First-principles data

Task: estimate the r²SCAN result for tetragonal BeCN2 (space group No. 119) (uniaxial strain ε = -1% along [001]) (remark: without LO-TO splitting).
Answer: highest-frequency Γ mode without LO–TO splitting 2195 cm-1

Q: What does SevenNet-0 (machine-learned potential) give for tetragonal ScPt8 (space group No. 139) (remark: without LO-TO splitting)?
A: The highest-frequency Γ mode without LO–TO splitting is 186 cm-1.

Task: estimate the PET-OMat-S (machine-learned potential) result for rhombohedral Zn3C (space group No. 166) (remark: without LO-TO splitting).
Answer: highest-frequency Γ mode without LO–TO splitting 385 cm-1

Task: estimate the LDA result for VGaRu2 (space group P4/mmm) (remark: without LO-TO splitting).
Answer: highest-frequency Γ mode without LO–TO splitting 282 cm-1

Q: What does SevenNet-0 (machine-learned potential) give for β-Co2As2O7 (at a pressure of 15 GPa) (remark: without LO-TO splitting)?
A: The highest-frequency Γ mode without LO–TO splitting is 915 cm-1.

Q: What does HSE06 give for trigonal HgMn3Se3Te (space group No. 156) (remark: not the ground state; without LO-TO splitting)?
A: The highest-frequency Γ mode without LO–TO splitting is 217 cm-1.

Task: estimate the HSE06 result for Sc2SiGe (space group Amm2) (remark: without LO-TO splitting).
Answer: highest-frequency Γ mode without LO–TO splitting 340 cm-1

Task: estimate the r²SCAN result for tetragonal ordered K0.5Rb0.5MgAs (space group No. 99) (remark: without LO-TO splitting).
Answer: highest-frequency Γ mode without LO–TO splitting 298 cm-1

Task: estimate the rVV10 result for trigonal Ta2WSnS8 (space group No. 156) (keeping the Ta2WSnSe8 lattice) (remark: without LO-TO splitting).
Answer: highest-frequency Γ mode without LO–TO splitting 377 cm-1

Q: What does PBEsol give for tetragonal NiAuSn4 (space group No. 123) (remark: without LO-TO splitting)?
A: The highest-frequency Γ mode without LO–TO splitting is 161 cm-1.

Task: estimate the PET-OMat-S (machine-learned potential) result for orthorhombic InGaAlAs3 (space group No. 25) (remark: without LO-TO splitting).
Answer: highest-frequency Γ mode without LO–TO splitting 347 cm-1

Task: estimate the HSE12 result for tetragonal LiCuSc2Te4 (space group No. 121) (remark: without LO-TO splitting).
Answer: highest-frequency Γ mode without LO–TO splitting 291 cm-1

Q: What does SevenNet-l3i5 (machine-learned potential) give for tetragonal Hf2Ru (space group No. 123) (keeping the Ta2Ru lattice) (remark: without LO-TO splitting)?
A: The highest-frequency Γ mode without LO–TO splitting is 220 cm-1.

Q: What does optB88-vdW give for beta-Sn (space group I41/amd) (+0.5% uniaxial strain along [100]) (remark: without LO-TO splitting)?
A: The highest-frequency Γ mode without LO–TO splitting is 104 cm-1.
Measurements on unstrained Sn (beta-Sn, body-centred tetragonal, I41/amd) find a highest zone-centre phonon of 125.1 cm⁻¹ (300 K, Raman scattering).

Task: estimate the r2SCAN+rVV10 result for SrPb2O2I2 (space group C2/m) (+1% biaxial strain in the (001) plane) (remark: without LO-TO splitting).
Answer: highest-frequency Γ mode without LO–TO splitting 418 cm-1

Task: estimate the r²SCAN result for tetragonal GaN (space group No. 136) (at a pressure of 12 GPa) (remark: without LO-TO splitting).
Answer: highest-frequency Γ mode without LO–TO splitting 806 cm-1
Experimentally, GaN (F-43m) at ambient pressure has a highest zone-centre phonon of 552 cm⁻¹.

Q: What does HSE06 give for orthorhombic SrLaCo (space group No. 63) (remark: without LO-TO splitting)?
A: The highest-frequency Γ mode without LO–TO splitting is 210 cm-1.

Q: What does r²SCAN give for tetragonal NaZn2GaO4 (space group No. 121) ((110) in-plane biaxial strain of -1%) (remark: without LO-TO splitting)?
A: The highest-frequency Γ mode without LO–TO splitting is 657 cm-1.

Task: estimate the PBEsol result for tetragonal ZrGaCd2 (space group No. 139) (keeping the ZrGaTl2 lattice) (remark: without LO-TO splitting).
Answer: highest-frequency Γ mode without LO–TO splitting 163 cm-1

Task: estimate the MACE-MPA-0 (machine-learned potential) result for orthorhombic Ba3MgO4 (space group No. 65) (remark: without LO-TO splitting).
Answer: highest-frequency Γ mode without LO–TO splitting 427 cm-1

Task: estimate the PBEsol result for Ta3Al5 (space group Cmmm) (remark: without LO-TO splitting).
Answer: highest-frequency Γ mode without LO–TO splitting 348 cm-1

Q: What does LDA give for NbRh2Al3 (space group P4/mmm) (remark: without LO-TO splitting)?
A: The highest-frequency Γ mode without LO–TO splitting is 405 cm-1.

Task: estimate the HSE06 result for hexagonal SrPd5 (space group No. 191) (remark: without LO-TO splitting).
Answer: highest-frequency Γ mode without LO–TO splitting 236 cm-1

Q: What does PET-OMat-S (machine-learned potential) give for monoclinic ordered BeZn1.5Cd0.5SeTe2 (space group No. 5) (uniaxial strain ε = +2% along [100]) (remark: without LO-TO splitting)?
A: The highest-frequency Γ mode without LO–TO splitting is 446 cm-1.